DFT results

α-cadmium diphosphide, -1% uniaxial strain along [010]
functional: PBEsol+D3(BJ)
calculated smallest direct gap: 1.759 eV
measured: unstrained CdP2 (P43212): band gap = 2.02 eV (single crystal, 293 K)